Computed values

With hybrid DFT (HSE06), we obtain for Hg on the Na site in hexagonal TlNaO2 (space group P6_3/mmc) (1 in 8) a calculated largest gap near EF of 0.759 eV and a calculated electronic gap between occupied and empty levels of 0.000 eV.

Calculations on Pb substituting for Ge (next to 1 S) in SnGe3S2Te2 (space group Pm) (1 in 12) with B1WC (remark: doubtful) yield a calculated largest gap near EF of 0.554 eV and a calculated electronic gap between occupied and empty levels of 0.554 eV.

With CAM-B3LYP, we obtain for Zr on the La site in hexagonal LaF3 (lanthanum fluoride) (space group P6_3/m) (1 in 12) a calculated largest gap near EF of 7.588 eV, a calculated electronic gap between occupied and empty levels of 5.393 eV, a total spin magnetic moment of the cell of 1 μB and a maximum local spin moment of 0.775 μB. Experiment gives undoped LaF3 (P-3c1) a band gap of 9.7 eV.

With hybrid DFT (HSE06), we obtain for Zr on the La site in orthorhombic Ti2LaKO6 (space group Imm2) (1 in 4) a calculated largest gap near EF of 3.681 eV and a calculated electronic gap between occupied and empty levels of 0.000 eV.

Calculations on a neutral Mg-on-Zn antisite (site 2 of 2) in orthorhombic Zn2MgO3 (space group Pmn2_1) (48-atom cell) with hybrid DFT (HSE06) yield a calculated largest gap near EF of 3.062 eV and a calculated electronic gap between occupied and empty levels of 3.062 eV. Experimentally, Zn2MgO3 (alloy, P63mc) has a band gap of 3.99 eV (film, optical transmission).

Calculations on rhombohedral In2YKCl6 (space group R3) with DD-r2SCANH yield a calculated largest gap near EF of 5.737 eV and a calculated electronic gap between occupied and empty levels of 5.737 eV.

Calculations on Al on the In site (site 1 of 2) in monoclinic indium vanadate (space group C2/m) (1 in 4) with GW (G₀W₀@r2SCAN) yield a calculated largest gap near EF of 5.132 eV and a calculated electronic gap between occupied and empty levels of 5.132 eV.

With hybrid DFT (HSE06), we obtain for monoclinic Al3Ga4N5P2 (space group Cm) a calculated largest gap near EF of 0.352 eV and a calculated electronic gap between occupied and empty levels of 0.352 eV.

Calculations on a neutral Ga self-interstitial in orthorhombic ordered GaAs0.125Sb0.875 (space group Amm2) (32-atom cell) with DFT (r2SCAN) yield a calculated largest gap near EF of 0.360 eV and a calculated electronic gap between occupied and empty levels of 0.000 eV.

With hybrid DFT (HSE06), we obtain for Ca on the K site in orthorhombic ordered K0.2Na0.8I (space group Immm) (1 in 5) a calculated largest gap near EF of 4.435 eV and a calculated electronic gap between occupied and empty levels of 0.000 eV.

With vdW-DF3-opt2, we obtain for S substituting for O (site 3 of 4) in gamma-Y2Si2O7 (space group P21/c) (2.38% S) a calculated largest gap near EF of 4.439 eV and a calculated electronic gap between occupied and empty levels of 4.439 eV.

Calculations on Se on the N site (site 3 of 3) in α-triphosphorus pentanitride (space group C2/c) (1 in 30) with hybrid DFT (HSE06) yield a calculated largest gap near EF of 1.873 eV, a calculated electronic gap between occupied and empty levels of 1.231 eV, a total spin magnetic moment of the cell of 1 μB and a maximum local spin moment of 0.098 μB. As measured, P3N5 (amorphous) has an optical gap of 5.1 eV (film, approximate value).